When ZnS (F-43m) is measured, the bulk modulus is 77 GPa (zincblende).
Q: What does revTPSS give for sphalerite (ZnS)?
A: The bulk modulus is 72 GPa.

Experiment gives RbBr (Fm-3m) a shear modulus of 6.35 GPa (rock salt, single crystal, 300 K, Hill average of measured single-crystal constants, ultrasonic pulse), a Young's modulus of 17 GPa (polycrystal, 298 K), a Poisson's ratio of 0.29 (polycrystal, 298 K), a C11 of 31.5 GPa and a C12 of 4.93 GPa (fcc, single crystal, 300 K, adiabatic, ultrasonic).
Q: What does PBE+D3 give for rock-salt RbBr (space group Fm-3m)?
A: The orientation-averaged shear modulus G is 6.80 GPa, the polycrystalline Young's modulus E is 17.5 GPa, the aggregate Poisson's ratio is 0.290, the c11 is 34.8 GPa, the c12 is 3.4 GPa and the c13 is 3.4 GPa.

Task: estimate the r2SCANh result for the barium yttrium copper oxide Ba₂YCu₄O₈ (space group Cmmm).
Answer: local spin moment on Cu 0.63 μ_B

In experiments on Bi2MnTe4 (R-3m), the ordered moment is 4.04 μB (for Mn, 10 K, neutron powder diffraction).
Task: estimate the B3LYP result for the bismuth manganese telluride Bi₂MnTe₄ (space group R3̄m) (remark: it relaxed far from the starting structure).
Answer: local spin moment on Mn 4.57 μ_B

Q: What does PBE give for TmFeO3 (space group Pnma)?
A: The ε_inf is 12.1.

In experiments on SrB6 (Pm-3m), the formation enthalpy is -50.4 kcal/mol (298 K).
Q: What does BLYP give for the strontium boride SrB₆ (space group Pm3̄m)?
A: The formation energy from the elements is -0.51 eV/atom.

In the lab, BaMn2As2 (I4/mmm) shows a band gap of 0.86 eV (single crystal, infrared transmission).
Q: What does CAM-B3LYP give for BaMn2As2 (space group I4/mmm) (on the r2SCAN structure)?
A: The calculated electronic band gap is 3.56 eV.

When Cu3Au (Pm-3m) is measured, the volume is 13.08 Å³/atom (diffraction).
Q: What does HSE06 give for L12 Cu₃Au?
A: The average volume per atom is 13.4 Å3/atom.

In the lab, CuS (P63/mmc) shows a highest zone-centre phonon of 475 cm⁻¹ (film, Raman spectroscopy).
Q: What does PBEsol, harmonic, on the crystal relaxed again in that give for hexagonal CuS (remark: without LO-TO splitting)?
A: The top zone-centre optical mode is 448 cm-1.

Measurements on RbCl (Fm-3m) find a C44 of 4.7 GPa (rock salt, single crystal).
Q: What does AM05 give for rock-salt RbCl?
A: The c33 is 30.5 GPa, the c44 is 5.4 GPa and the c66 is 5.4 GPa.

When Ca2Ge (P63mc) is measured, the volume is 31.39 Å³/atom (diffraction).
Q: What does LDA give for the calcium germanide Ca₂Ge (space group Pnma)?
A: The average volume per atom is 25.6 Å3/atom.

In the lab, PtGe (Pnma) shows a volume of 16.14 Å³/atom (diffraction).
Q: What does PET-MAD (a learned potential that was trained on r2SCAN), at its own relaxed structure and not DFT's give for MnP-type PtGe?
A: The average volume per atom is 16.4 Å3/atom.

In experiments on PdCrO2 (R-3m), the ordered moment is 2.2 μB (delafossite, single crystal, for Cr, 2 K, single-crystal neutron diffraction).
Q: What does rev-vdW-DF2 give for the palladium chromium oxide PdCrO₂ (space group R3̄m)?
A: The local spin moment on Cr is 2.18 μ_B.

Experimentally, Ti5Si3 (P63/mcm) has a volume of 15.57 Å³/atom (diffraction).
Task: estimate the RPBE result for hexagonal Ti₅Si₃.
Answer: average volume per atom 15.8 Å3/atom

Task: estimate the HSE06+D3 result for Gd2CuO4 (space group I4/mmm).
Answer: formation energy from the elements -2.80 eV/atom

Task: estimate the vdW-DF2 result for cubic Cs₂KMnF₆.
Answer: local spin moment on Mn 3.19 μ_B

Experiment gives CoP (Pnma) a formation enthalpy of -35 kcal/mol (298 K).
Q: What does OFR2 give for CoP (space group Pnma)?
A: The formation energy from the elements is -0.59 eV/atom.

In the lab, InI (Cmcm) shows a = 4.75, b = 12.76, c = 4.91 Å (diffraction, on the paper's own axes).
Q: What does HSE06+D3 give for the indium iodide InI (space group Cmcm)?
A: The cell parameter a is 4.734 Å, the unit cell dimension b is 12.451 Å and the lattice parameter c is 4.683 Å.

In experiments on Co2FeGa (Fm-3m), a = 5.741 Å (polycrystal, 295 K, powder X-ray diffraction).
Task: estimate the vdW-DF3-opt2 result for Co2FeGa (space group Fm-3m).
Answer: cell parameter a 5.676 Å

In experiments on LaCu2 (P6/mmm), the volume is 20.76 Å³/atom (diffraction).
Q: What does PBE give for LaCu2 (space group P6/mmm)?
A: The average volume per atom is 21.0 Å3/atom.

In the lab, Bi4Ge3O12 (I-43d) shows a band gap of 4.1 eV (eulytite, 298 K, approximate).
Q: What does LC-ωPBE give for Bi₄Ge₃O₁₂ (space group I4̄3d) (r2SCAN-optimized structure)?
A: The calculated minimum direct band gap is 10.11 eV.

Measurements on SmNbO4 (C2/c) find a static permittivity of 17.3 (polycrystal, 95.6% dense, Hakki-Coleman microwave resonator).
Task: estimate the HSEsol result for fergusonite SmNbO₄.
Answer: static relative permittivity 19.0

Task: estimate the r2SCAN+D4 result for hcp Mg (remark: the same as without the splitting, since it has no polar mode).
Answer: highest zone-centre mode frequency (LO/TO splitting included) 266 cm-1

Experimentally, CeOs4P12 (Im-3) has a bulk modulus of 150 GPa (filled skutterudite, LaFe4P12 type, x-ray diffraction).
Task: estimate the LDA result for the cerium osmium phosphide CeOs₄P₁₂ (space group Im3̄).
Answer: bulk modulus 197 GPa

In the lab, Rb3Sb2Br9 (P-3m1) shows a volume of 37.89 Å³/atom (diffraction).
Q: What does LDA give for Rb₃Sb₂Br₉ (space group P3̄m1)?
A: The average volume per atom is 33.1 Å3/atom.

Task: estimate the PBE result for intermetallic GdAl₂ (space group Fd3̄m).
Answer: local spin moment on Gd 7.17 μ_B

When AlN (P63mc) is measured, the formation enthalpy is -318.6 kJ/mol (hexagonal).
Q: What does PBE give for wurtzite AlN?
A: The formation energy from the elements is -1.37 eV/atom.

When LaOs2 (P63/mmc) is measured, a = 5.419, c = 9.083 Å (MgZn2 type (C14)).
Q: What does PBE0 give for intermetallic LaOs₂ (space group P6₃/mmc)?
A: The cell parameter a is 5.288 Å and the lattice parameter c is 9.413 Å.

Task: estimate the BLYP result for CdSiP2 (space group I-42d) (remark: the highest polar mode's).
Answer: TO phonon frequency at Γ 426 cm-1

Q: What does HSEsol give for C15 TaCo₂ (space group Fd3̄m)?
A: The formation energy from the elements is -0.01 eV/atom.

In the lab, FeSO4·H2O (C2/c) shows a bulk modulus of 45.2 GPa (high-pressure XRD).
Task: estimate the r²SCAN result for kieserite-type FeSO₄·H₂O.
Answer: bulk modulus 51 GPa

Task: estimate the vdW-DF3-opt2 result for sursassite Mn₂Al₃Si₃O₁₁(OH)₃.
Answer: cell parameter a 8.662 Å, unit cell dimension b 5.768 Å, lattice parameter c 9.686 Å and interaxial angle β 109.08 °